DFT results

| Compound | Space group | Functional | Remark | net spin moment [μ_B/atom] | measured |
|---|---|---|---|---|---|
| CuHg2GaS4 | Cm, no. 8 | HSE | - | 0.00 | - |
| Na4Cd3In | P-4m2 | r²SCAN | - | 0.00 | - |
| Mg2Fe3Al | R-3m, no. 166 | r²SCAN | - | 0.00 | - |
| CdBe2Te3 | Cmc21 | HSE | - | 0.00 | - |
| ScHf4C5 | R-3m, no. 166 | r²SCAN | - | 0.00 | - |
| Co3(C2O4)(SeO3)2 | C2/m, no. 12 | r2SCAN+rVV10 | - | 0.00 | - |
| AgCu2SbTe4 | I-42m, no. 121 | r2SCANh | - | 0.00 | - |
| NaOCN | R3m, no. 160 | r²SCAN | - | 0.00 | - |
| Na2HgSnS4 | I-4, no. 82 | r²SCAN | - | 0.00 | - |
| Sr2CuO3 | Immm, no. 71 | r2SCAN+U | - | 0.00 | - |
| CaY6Te8 | Fm-3m, no. 225 | r2SCAN+rVV10 | - | 0.00 | - |
| Ti9SnO20 | I-4 | r²SCAN | - | 0.00 | - |
| CaYZn10 | Pmmm, no. 47 | r²SCAN | - | 0.00 | - |
| Sr3MoO6 | R-3, no. 148 | r²SCAN | - | 0.00 | - |
| ErAuAl4Ge2 | R-3m, no. 166 | r²SCAN | 4f moments left out | 0.00 | - |
| L21 TiMnCo2 | - | r²SCAN | - | 1.25 | - |
| ErFe5Al7 | Imm2 | r²SCAN | 4f moments left out | 0.80 | ErFe5Al7 (alloy, I4/mmm): saturation moment per atom = 0.1 μB (2 K, magnetization) |
| Sr2V3O9 | Cc, no. 9 | r²SCAN | - | 0.00 | - |
| Ca4S3 | I-43d, no. 220 | r2SCAN+rVV10 | - | 0.29 | - |
| Hf3Sn | Cmcm | r²SCAN | - | 0.00 | - |
| PbO2 | Pnma, no. 62 | r²SCAN | - | 0.00 | - |
| SrMnSeO6 | P312, no. 149 | r2SCAN+U | - | 0.00 | - |
| Cr3AlC2 | P-6m2 | r²SCAN | - | 0.93 | - |
| ScGeTe4 | Cmc21, no. 36 | r2SCAN+D4 | - | 0.00 | - |